Calculated properties

| Formula | Symmetry | System | Functional | Remark | Result | experiment |
|---|---|---|---|---|---|---|
| TaNbV2O10 | P4 | N_O defect (site 1 of 4), x_N = 5% | DFT (PBEsol) | - | cell parameter a 6.811 Å; c-axis lattice parameter 3.992 Å; average nearest-neighbor distance at the doped site 1.742 Å; ΔV/V (per-atom volumes) 0.410 % | - |
| Bi2Sb2S3Te3 | - | neutral Te vacancy (site 2 of 3) in a sheet, 20-atom cell, from the pure elements | MACE-MPA-0 (machine-learned potential) | - | formation enthalpy 1.5 eV | - |
| RbLiS (100) | P4/nmm | slab thickness = 13.1 Å | DFT (PBE) | doubtful: it includes the strain energy of another functional's geometry | γ_surf 0.3 J m⁻² | - |
| W | Im-3m | - | EAM (force field) | - | bulk modulus 308 GPa | bulk modulus 323.2 GPa (bcc) |
| RuRh3 | Pm-3m | - | DFT (PBE) | - | DOS near EF (about ±0.4 eV) 1.297 states/eV per atom; modulus of rigidity (Hill average) 170.3 GPa; polycrystalline Young's modulus (Hill) 423.3 GPa; mixing energy relative to Ru and Rh in the Fm-3m structure 4.627 meV per atom; νH 0.243; longitudinal sound velocity vl (polycrystalline) 6.452 km/s | - |
| PdCrO2 | C2/m | neutral V_O defect, 32 atoms per supercell | DFT-LDA | - | mean outward relaxation of the nearest neighbours around the defect -0.193 Å; maximum host-atom displacement 0.377 Å | - |
| Hf2MoWO10 | Cm | - | DFT (PBE) | - | enthalpy of mixing ΔH_mix from the Pm end members HfMoO5 and HfWO5 1.308 meV per atom | - |
| WMoS4 | P-6m2 | - | rev-vdW-DF2 | - | cell parameter a 3.169 Å; c-axis lattice parameter 12.37 Å | - |
| Nb2AsP (010) | Imm2 | slab thickness = 6.8 Å | DFT (PBEsol) | - | average nearest-neighbour interatomic distance 2.493 Å; height difference between the highest and lowest nuclei in the film 5.545 Å; closest atom–atom distance 2.450 Å | - |
| TaNb2N3 | Amm2 | - | DFT (PBEsol) | - | volume per atom 11 A^3/atom | - |
| GeSb2Te4 | R3m | isolated sheet, 2-layer slab | r2SCAN+rVV10 | doubtful | EA 4.2 eV | - |
| CoGa3 | P42/mnm | - | DFT-LDA | doubtful: it includes the strain energy of another functional's geometry | E_f -0.3 eV per atom | formation enthalpy -117.6 kJ/mol (powder, 298 K, direct synthesis calorimetry) |
| LiC6 | P6/mmm | (10-10) surface, 11.2 Å film | r2SCAN meta-GGA | - | DOS near EF (about ±0.2 eV) 0.264 states/eV per atom | - |
| NbWO4 | Cmmm | - | DFT-LDA | - | DOS near EF (about ±0.2 eV) 0.462 states/eV per atom; modulus of rigidity (Hill average) 126.3 GPa; polycrystalline Young's modulus (Hill) 331.8 GPa | - |
| InAlSb2 | P-4m2 | - | DFT-LDA | - | elastic constant C44 34.43 GPa; νH 0.277; longitudinal sound velocity vl (polycrystalline) 4.114 km/s; polycrystalline shear wave velocity 2.283 km/s; Debye temperature from elastic constants 241.3 K | - |
| Ga3AlN2P2 | P3m1 | Pb_Al defect, 1/4 substitution | DFT (PBEsol) | doubtful | total spin magnetic moment of the cell 0.313 Bohr magnetons; largest on-site spin moment 0.055 Bohr magnetons | - |